First-principles data

Experimentally, FeAs2 (Pnnm) has a formation enthalpy of -86 kJ/mol (powder, high-temperature calorimetry by Stolyarova). According to DFT-PBEsol, loellingite iron diarsenide has an energy of formation of -0.3 eV/atom. According to DFT-PBEsol, Cr3MoO12 (I4mm, tetragonal) (on the lattice of W3MoO12) (remark: doubtful) has a calculated band gap of 0.0 eV. According to DFT-PBEsol, SrBi (Cmcm) (at 6 GPa) has a volume of 31 Å³/atom. At the PET-OMAD-S (machine-learned potential) level, calcite-type InBO3 (R-3c) (-1.5% biaxial strain in the (10-10) plane) shows an energy relative to the unstrained cell of 3.799 meV/atom and a mean in-plane stress, positive in tension of -3.855 GPa. According to DFT-PBE, Li3VO4 (Pmn21) (remark: doubtful) has a mean electron mass of 7.36 m_e. At the WC level, Ni2SeO (P4/mmm) (at 2.5 GPa) shows a calculated band gap of 0.0 eV. At the SevenNet-l3i5 (machine-learned potential) level, ordered Hf0.25Ti0.75Si (Pmmm, orthorhombic) (+4.5% biaxial strain in the (010) plane) shows a volume of 15 Å³/atom. At the MACE-MPA-0 (machine-learned potential) level, NaAgClBr (R3m) (+3% biaxial strain in the (0001) plane, other dimensions held) shows a lowest optical phonon at the zone centre (negative if imaginary) of 13.18 cm⁻¹. At the PET-OMAD-S (machine-learned potential) level, ordered TiSi0.5Ge0.5 (P2/m, monoclinic) (-1.5% biaxial strain in the (001) plane) shows an energy relative to the unstrained cell of 4.616 meV/atom and a mean in-plane stress, positive in tension of -3.370 GPa. Experimentally, SrTiO3 (Pm-3m) has a band gap of 3.2 eV (298 K). At the GW (G0W0 from PBE) level, cubic strontium titanate shows a calculated band gap of 3.3 eV. At the DFT-r2SCAN level, Nb2CN (Amm2, orthorhombic) shows a density of states within about 0.4 eV of the Fermi level of 0.399 states/eV per atom. At the DFT-PBE level, In2GaP3 (Imm2) (+1.6% uniaxial strain along [010]) shows a hole mass (harmonic mean over directions) of 0.159 m_e. According to WC, Na3Cl2Br (Immm, orthorhombic) (remark: doubtful) has a hole mass (harmonic mean over directions) of 1.264 m_e. Experimentally, InGaO3 (P63/mmc) at ambient pressure has a volume of 11.42 Å³/atom (diffraction). At the DFT-PBEsol level, InGaO3 (I4/mcm, tetragonal) (at 2.5 GPa) shows a volume of 11 Å³/atom. When GeS0.25Se0.75 (alloy, Pnma) is measured, the band gap is 1.27 eV (nanostructure, diffuse reflectance). According to GW (G0W0 from PBEsol), ordered GeS0.25Se0.75 (Pm, monoclinic) has a calculated band gap of 1.0 eV. According to CHGNet 0.3.0 (machine-learned potential), ordered ZnTe0.75S0.25 (Cm, monoclinic) has a volume of 27 Å³/atom. At the rev-vdW-DF2 level, SnMoSeTe3 (P3m1) shows a lattice constant a of 3.609 Å, a lattice constant c of 14.45 Å, a density of 6.894 g/cm³ and a mean distance to the nearest neighbour of 2.821 Å. At the revTPSS level, Sn6C5Ge (P3m1) (at 2 GPa) shows a density of states within about 0.4 eV of the Fermi level of 0.153 states/eV per atom. According to rev-vdW-DF2, Al2SbI (P-6m2, hexagonal) has a volume of 33 Å³/atom. Experiment gives PbTe (Fm-3m) at ambient pressure a longitudinal speed of sound of 2910 m/s (300 K, ultrasonic pulse-echo) and a transverse speed of sound of 1610 m/s, or 1.61 km/s (300 K, ultrasonic pulse-echo). Experiment gives PbTe (rock-salt, Fm-3m) at ambient pressure a Debye temperature of 135.2 K (from thermal expansion V(T) fit, powder X-ray diffraction). At the PET-OMat-S (machine-learned potential) level, PbTe (lead telluride) (Fm-3m, cubic) (at 4 GPa) shows a longitudinal speed of sound in a polycrystal of 3.022 km/s, a transverse speed of sound in a polycrystal of 1.536 km/s and an elastic Debye temperature of 160.6 K. At the SevenNet-0 (machine-learned potential) level, NiAgCu2 (P2, monoclinic) (+1.5% biaxial strain in the (001) plane) shows a volume of 13 Å³/atom. According to PET-OMat-S+D3(BJ) (machine-learned potential), La2SSe2 (P-6m2, hexagonal) (-0.5% biaxial strain in the (10-10) plane) has a volume of 34 Å³/atom. According to rSCAN, Hf3TiO8 (I-42m) has a calculated smallest direct gap of 3.965 eV. According to DFT-PBE, ZnIn (Pmma, orthorhombic) (remark: without LO-TO splitting) has a top optical phonon of 157 cm-1.